First-principles data

Sr2LaRhO6 [P21/c] by DFT (r2SCAN) → cell volume per atom 14.6 A^3/atom
C14H16 [P-1] by r²SCAN+rVV10 → cell volume per atom 8.1 A^3/atom [lab value: volume 8.80 Å³/atom (293 K, diffraction)]
CaMg7Si8O24 [P1] by DFT (r2SCAN) → cell volume per atom 10.7 A^3/atom
Cs2SrHg2I6 [C2/m] by r²SCAN+rVV10 → cell volume per atom 46.3 A^3/atom